With HSE06, we obtain for the (11-20) face of trigonal In2GaN3 (#156) (6.8 Å film) a calculated smallest direct gap of 1.740 eV.

Calculations on the (100) surface of In2AlAs2Sb (Imm2) (4.4 Å film) with PBE yield a calculated band gap E_g of 1.30 eV.

With PBEsol, we obtain for the (110) face of tetragonal ordered Sc0.5Al0.5N (#123) (8.6 Å film) an electron affinity χ of 2.40 eV.

When Sn3N4 (Fd-3m) is measured, the band gap is 1.6 eV (powder, soft X-ray absorption and emission spectroscopy). Calculations on beta-tin nitride (#176) with PBE yield a calculated band gap E_g of 0.17 eV.